Calculated properties

We ran PET-OMat-S (machine-learned potential) on paraelectric lithium niobate in R-3c (-3% biaxial strain in the (0001) plane) and found that its atomic volume is 10.7 Å^3/atom. Experimentally, unstrained LiNbO3 (R-3c) has a volume of 10.29 Å³/atom (diffraction). When In3GaN4 in C2/m (+1.6% biaxial strain in the (001) plane) is calculated with LDA (VWN) (remark: doubtful: the gap is so narrow that the bands may be crossed or inverted), the calculated direct band gap is 0.803 eV.